C2H5Cl (P21/c): calculated and measured properties

Volume: calculated: HSE06+D3(BJ) 10.69 Å³/atom; r²SCAN+rVV10 9.99 Å³/atom; r²SCAN+D3(BJ) 10.17 Å³/atom; LDA 8.571 Å³/atom; r²SCAN+D4 10.33 Å³/atom; rVV10 10.04 Å³/atom | expt.: 10.85 Å³/atom (100 K, diffraction); 11.05 Å³/atom (120 K, diffraction)